| compound | symmetry | system | theory | volume per atom [Å³ per atom] | experiment |
|---|---|---|---|---|---|
| monoclinic ordered Zr0.5Ti0.5N | C2/m | -4.5% uniaxial strain along [001] | PBEsol | 10.4 | - |
| tetragonal LiInO | P4/mmm | - | PBEsol | 13.2 | - |
| trigonal V5ZrCN5 | P3m1 | +1% biaxial strain in the (0001) plane | r2SCAN | 9.3 | - |
| rhombohedral BiSbTe3 | R3m | - | SevenNet-0+D3(BJ) (machine-learned potential) | 32.4 | - |
| WMoSe2Te2 | P-6m2 | -1.5% biaxial strain in the (0001) plane | SevenNet-0+D3(BJ) (machine-learned potential) | 21.8 | - |
| tetragonal ordered Sn0.5Ge0.5 | I-4m2 | - | LDA | 22.6 | - |
| tetragonal Cr2Nb2CN | P4mm | -1.5% uniaxial strain along [100] | PBE | 11.3 | - |
| InAlPBi | R3m | - | PBEsol | 28.1 | - |
| L10 NiFe | - | - | PBEsol | 10.7 | volume 11.49 Å³/atom (diffraction) |
| Li5PS4Cl2 | Amm2 | - | PBEsol | 18.0 | - |
| trigonal AlGa3In2N6 | P3m1 | - | PBEsol | 12.5 | - |
| rhombohedral SiC | R3m | - | PET-MAD-S 1.6 (machine-learned potential) | 10.6 | SiC (P3m1): volume 10.33 Å³/atom (diffraction) |